crystal, space group, case, theory, result, measured
YCoIn intermetallic, "C2/m, No. 12", -, GGA-PBEsol, Debye temperature derived from elastic moduli 246.2 K, -
BaMgNi5P2 (barium magnesium nickel phosphide), "P4/mmm, No. 123", uniaxial strain ∥ [110]: -0.5%, GGA-PBEsol, electronic DOS in a window of about ±0.2 eV centered on the Fermi energy 0.653 states/eV per atom; strain energy per atom 0.015 meV per atom; longitudinal stress in uniaxial tension (+) or compression (−) -0.086 GPa, -
Cs2Zn2BiP (cesium zinc bismuth phosphide), "P-6m2, No. 187", -, GGA-PBEsol, volume per atom 33 Å³/atom, -
SrPbMo2O8, I-4, -, MACE-MPA-0 (machine-learned potential), bulk elastic modulus 68 GPa, -
Be2Si2BiAs3, C2, -, mTASK, computed band gap 1.3 eV, -
GeIF3, Cmc21, at 3 GPa, HSE06+BSE, lowest direct exciton binding energy 1.353 eV; RI at 589 nm (incl. excitons) 1.867, -
SrMoS4 (strontium molybdenum sulfide), "I4_1/amd, No. 141", -, LAK, volume per atom 30 Å³/atom, -
InGa3N4 (indium gallium nitride), "R3m, No. 160", at the lattice parameters of InAl3N4, LDA, computed band gap 0.9 eV, "InGa3N4 (alloy, P63mc): band gap = 2.55 eV (film, 105 nm, 295 K, optical transmission)"
Rb2CaMgSb2, P21/m, -, HSE06, volume per atom 38 Å³/atom, -
Sr2RuFeO6 (strontium ruthenium iron oxide), "C2/m, No. 12", uniaxial strain ∥ [100]: -0.5%, HSE06, net magnetic moment μ 0.8 μ_B/atom, -
CsTlSe (cesium thallium selenide), "P4/nmm, No. 129", -, rMS-RPBEl, orientationally averaged effective hole mass (harmonic average) 1.672 m0; median energy of optical transitions 3.850 eV, -
Ba2CoAgN, P4/mmm, -, PET-OMat-S (machine-learned potential), volume per atom 24 Å³/atom, -
Sn2S3Se, P-1, -, r²SCAN+D3(BJ), computed lowest direct band-gap energy E_dir 1.239 eV, -
Cs2GeCl2At2, "I4/mmm, No. 139", -, r²SCAN, volume per atom 41 Å³/atom, -
KRb5Ag2Br4, C2/m, -, r²SCAN, Debye temperature derived from elastic moduli 128.9 K, -
C2H7N3O2, P-1, at 4 GPa, r²SCAN+D3(BJ), volume per atom 7 Å³/atom, "C2H7N3O2 (P-1) at ambient pressure: volume = 7.98 Å³/atom (293 K, diffraction)"